Heusler Ni2TiGa (Fm-3m): theory against experiment

Lattice constant a
- calculated, GGA-PBEsol: 5.809 Å
- calculated, RPBE: 5.946 Å
- calculated, r²SCAN: 5.833 Å
- calculated, HSE06+D3: 5.744 Å
- calculated, vdW-DF2: 6.029 Å
- calculated, r2SCANh: 5.818 Å
- calculated, PBE0: 5.832 Å
- calculated, rVV10: 5.918 Å
- calculated, r2SCAN+D3: 5.8 Å
- calculated, GGA-PBE: 5.894 Å
- calculated, HSE06: 5.835 Å
- calculated, LAK: 5.925 Å
- calculated, LDA: 5.748 Å
- calculated, B3LYP: 5.904 Å
- lab: 5.88 Å (diffraction)

Formation energy
- calculated, revTPSS: -0.587 eV/atom
- calculated, LDA: -0.599 eV/atom
- calculated, GGA-PBE: -0.54 eV/atom
- calculated, MS2: -0.547 eV/atom
- calculated, GGA-PBEsol: -0.578 eV/atom
- calculated, r2SCANh: -0.577 eV/atom
- calculated, r²SCAN: -0.555 eV/atom
- calculated, OFR2: -0.553 eV/atom
- calculated, MACE-MPA-0 (a learned potential that was trained on PBE), at its own relaxed structure and not DFT's: -0.542 eV/atom
- calculated, PBE0: -0.573 eV/atom
- calculated, B3LYP: -0.533 eV/atom
- calculated, BEEF-vdW, with its ensemble's spread: -0.522 eV/atom
- calculated, rVV10: -0.506 eV/atom
- calculated, HSE06: -0.562 eV/atom
- lab: -170 kJ/mol, or -0.441 eV per atom (formation enthalpy, give or take 0.023, by high-temperature direct reaction calorimetry)
- lab: -170 kJ/mol, or -0.4405 eV/atom (formation enthalpy, 298 K, direct reaction calorimetry)

Volume
- calculated, GGA-PBEsol: 12.26 Å³/atom
- calculated, MACE-MPA-0 (a learned potential that was trained on PBE), at its own relaxed structure and not DFT's: 12.71 Å³/atom
- calculated, optB86b-vdW: 12.51 Å³/atom
- calculated, GGA-PBE: 12.8 Å³/atom
- calculated, revTPSS: 12.24 Å³/atom
- calculated, HSE12s: 12.33 Å³/atom
- calculated, HSE06: 12.42 Å³/atom
- calculated, BLYP: 13.35 Å³/atom
- calculated, r²SCAN: 12.4 Å³/atom
- calculated, AM05: 12.24 Å³/atom
- calculated, vdW-DF-cx: 12.36 Å³/atom
- calculated, LDA: 11.88 Å³/atom
- calculated, r2SCAN0: 12.23 Å³/atom
- calculated, PBE0: 12.4 Å³/atom
- lab: 12.71 Å³/atom (diffraction)